Simulation summary

r2SCAN+rVV10 gives MoVSeTe3 (P3m1) a magnetic moment of 0.17 μ_B/atom.
PBEsol predicts that MnK2CsS4 (I-42m, no. 121) has a magnetic moment of 0.25 μ_B/atom.
PBEsol gives FeGaO4 (I41md) (-1.6% biaxial strain in the (001) plane) a magnetic moment of 0.00 μ_B/atom.
AM05 gives cobalt (Fm-3m, no. 225) a magnetic moment of 1.60 μ_B/atom. In experiments on it, the saturation moment per atom is 1.7 μB (fcc, approximate value).
PBEsol predicts that Fe3Ni (Immm) has a magnetic moment of 2.06 μ_B/atom.
PBEsol gives NiCo6Ag (P4/mmm) a magnetic moment of 1.33 μ_B/atom.
PBEsol predicts that CrGd2O6 (I-42m, no. 121) (with the lattice vectors of Gd2MoO6) has a magnetic moment of 1.56 μ_B/atom.
r2SCAN predicts that MgPt4Ni2Pd2 (Imm2) has a magnetic moment of 0.32 μ_B/atom.
MGGAC gives hcp iron (P63/mmc, no. 194) (collinear up-up-down state) a magnetic moment of 0.53 μ_B/atom. Experimentally, Fe (Im-3m) has a saturation moment per atom of 2.22 μB (magnetization).
PBEsol predicts that HfTiBr6 (P-31m) (remark: doubtful: the k-mesh, or the interpolation on it, may be too coarse) has a magnetic moment of 0.07 μ_B/atom.
optPBE-vdW predicts that C12H16Cl2CuN4O2 (P-1, no. 2) has a magnetic moment of 0.03 μ_B/atom.
HISS predicts that Al4Pd2Mn (R-3m, no. 166) (collinear AFM, moments changing sign from one (10-11) plane to the next) has a magnetic moment of 0.00 μ_B/atom.
HSE06 predicts that InCoMn2N (P4/mmm, no. 123) has a magnetic moment of 1.56 μ_B/atom.
HSE06 predicts that Ti2WO6 (C2, no. 5) has a magnetic moment of 0.22 μ_B/atom.
HISS gives Sn6Ru5Co (C2/m, no. 12) a magnetic moment of 0.45 μ_B/atom.
r2SCAN gives Sn2FeTe2F2 (P-4m2) a magnetic moment of 0.00 μ_B/atom.
HSE06 predicts that perovskite VSrO3 has a magnetic moment of 0.20 μ_B/atom.
LDA gives CrScO4 (I41/amd, no. 141) (optimized from an orthorhombic Fddd starting geometry) a magnetic moment of 0.16 μ_B/atom.
PBEsol gives In2AuNi11Sc2 (I4/mmm, no. 139) a magnetic moment of 0.08 μ_B/atom.
LDA gives Sn2InNi9 (P-6m2, no. 187) a magnetic moment of 0.28 μ_B/atom.
mBJ predicts that FeCu4Si2S7 (C2, no. 5) (remark: not the ground state) has a magnetic moment of 0.29 μ_B/atom.
TM predicts that Pt6MnTa (P4/mmm, no. 123) has a magnetic moment of 0.60 μ_B/atom.
r2SCAN+SOC predicts that Co2NpGe2 (I4/mmm, no. 139) has a magnetic moment of 0.84 μ_B/atom.
PBEsol+SOC gives MnCuZn6 (P4/mmm) (+1% biaxial strain in the (001) plane) a magnetic moment of 0.38 μ_B/atom.